With HSE06, we obtain for SrPbS2 (P4/mmm) a computed lowest direct bandgap of 1.39 eV and a computed energy gap including spin-orbit interaction of 0.66 eV.
Calculations on orthorhombic Ni3B (Pnma, no. 62) with r2SCAN yield an atomic volume of 9.2 A^3/atom. Experimentally, it has a volume of 9.48 Å³/atom (293 K, diffraction).
With PBEsol, we obtain for orthorhombic Na2PtH3 (Immm, no. 71) a formation energy from the elements of -0.34 eV per atom.
With an optimally tuned hybrid with spin-orbit coupling, we obtain for In2Ga4O9 (P63/mcm) a computed E_gap of 4.18 eV.